Simulation summary

[PET-MAD (a learned potential that was trained on r²SCAN), at its own relaxed structure and not DFT's] tetragonal potassium tetrahydroborate: volume per atom = 12 Å³ per atom; vs experiment: volume 12.01 Å³/atom (diffraction)
[SCAN] α-niobium dioxide (I41/a, #88): volume per atom = 12 Å³ per atom; vs experiment: volume 11.71 Å³/atom (diffraction)